First-principles data

Na2Ba2Po2O [I4/mmm]
functional: r2SCAN+rVV10
calculated E<sub>g</sub>: 1.86 eV

TaNbSe<sub>2</sub>Cl<sub>2</sub> [No. 31]
functional: DD-r2SCANH with spin-orbit coupling
calculated E<sub>g</sub>: 1.15 eV

ZrTiInC [No. 187]
functional: DFT (PBEsol)
enthalpy of formation: -0.73 eV atom⁻¹

Sr<sub>3</sub>W<sub>2</sub>O<sub>9</sub> [No. 167]
functional: r2SCAN meta-GGA
magnetic moment: 0.00 μB/atom

K3RhCl6 [P21/c]
functional: the Bethe-Salpeter equation (on r2SCAN's bands)
BSE binding energy of the lowest singlet exciton: 2.665 eV
energy spacing from the lowest singlet exciton (S<sub>1</sub>) to the first nondark one: 2019 meV
ΔE<sub>ST</sub>: 427.4 meV

CaLu<sub>2</sub>S<sub>4</sub> [No. 12]
functional: r2SCAN meta-GGA
volume per atom: 24.5 Å³/atom
expt.: CaLu2S4 (Pnma): volume = 22.62 Å³/atom (diffraction)

Na<sub>4</sub>MgW<sub>3</sub>O<sub>12</sub> [No. 9]
functional: r2SCAN+rVV10
magnetic moment: 0.00 μB/atom

LuIr2BeSi [I4mm], element: Ir
functional: PBEsol, harmonic
PBEsol rms displacement of Ir along one axis at 298 K: 0.060 Å